Simulation summary

| Crystal | Symmetry | System | observed | Method | Remark | Highest zone-center phonon frequency [cm⁻¹] |
|---|---|---|---|---|---|---|
| SnSTe | I2_12_12_1 | -1% [100] uniaxial strain | - | r2SCAN meta-GGA | without LO-TO splitting | 325 |
| cadmium gallium oxide (CdGa2O4) | P-42m | - | - | r2SCAN+D4 | without LO-TO splitting | 690 |
| Sn2Ge5C | Cmm2 | +1.6% biaxial strain in the (100) plane, other dimensions held | - | GFN1-xTB (tight binding) | without LO-TO splitting | 410 |
| MgSc2SiO6 | R3 | - | - | DFT (PBEsol) | without LO-TO splitting | 704 |
| Ca3La3AlGa2Si3 | C2 | - | - | r2SCAN meta-GGA | without LO-TO splitting | 334 |
| L10 iron platinum | - | under 6 GPa | - | DFT (PBEsol) | without LO-TO splitting | 253 |
| antiperovskite Gd3AlC | - | (001) biaxial strain, ε = -3.6% | - | HSEsol | without LO-TO splitting | 315 |
| GaAl2N3 (gallium aluminum nitride) | P6_3mc | - | - | DFT (PBEsol) | without LO-TO splitting | 837 |
| InB3P2Sb2 | P-4m2 | - | - | DFT (PBEsol) | without LO-TO splitting | 630 |
| Ag2HgGeS2TeSe | P1 | - | - | DFT (PBEsol) | without LO-TO splitting | 352 |
| Cs2MgC2O6 | R-3m | - | - | r2SCAN meta-GGA | without LO-TO splitting | 1417 |
| Ba2SrAs2 (barium strontium arsenide) | P-3m1 | - | - | AM05 | without LO-TO splitting | 145 |
| Re-Co-Sn compound Re2CoSn3 | Cmmm | - | - | DFT (PBEsol) | without LO-TO splitting | 226 |
| KLa2NbO6 (potassium lanthanum niobium oxide) | C2/m | - | - | Hartree-Fock | without LO-TO splitting | 868 |
| Al5N2Sb3 | Imm2 | - | - | HSE06 hybrid DFT | without LO-TO splitting | 684 |
| Sr2NiCuAs2 (strontium nickel copper arsenide) | P-6m2 | - | - | HSE06 hybrid DFT | without LO-TO splitting | 223 |
| Y2AgAuTe (yttrium silver gold telluride) | P-6m2 | under 3 GPa | - | r2SCAN meta-GGA | without LO-TO splitting | 206 |
| Ba3Sr3As2PBr3 | Cm | (010) biaxial strain, ε = +3.6% | - | DFT (PBEsol) | without LO-TO splitting | 212 |
| CaWO4 | I41/a | +1.5% uniaxial strain along [001] | unstrained CaWO4 (I41/a): highest zone-centre phonon = 910 cm⁻¹ (spontaneous Raman) | DFT (PBEsol) | without LO-TO splitting | 906 |
| Fr2K2OBr2 | I4/mmm | - | - | r2SCAN meta-GGA | without LO-TO splitting | 246 |
| CuCrSe2 | R3m | - | - | r2SCAN meta-GGA | without LO-TO splitting | 287 |
| Ca-Ti-Ir compound CaTi2Ir2 | I4/mmm | under 7.5 GPa | - | SevenNet-l3i5 (machine-learned potential) | without LO-TO splitting | 259 |
| calcium triphosphide (CaP3) | C2/m | using the BaP3 cell parameters | - | HSE06 hybrid DFT | without LO-TO splitting | 437 |
| A15 trivanadium silicide | Pm-3n | uniaxial ε_[111] = +1.6%, ε_⊥ = 0 | - | MACE-MPA-0 (machine-learned potential) | without LO-TO splitting | 295 |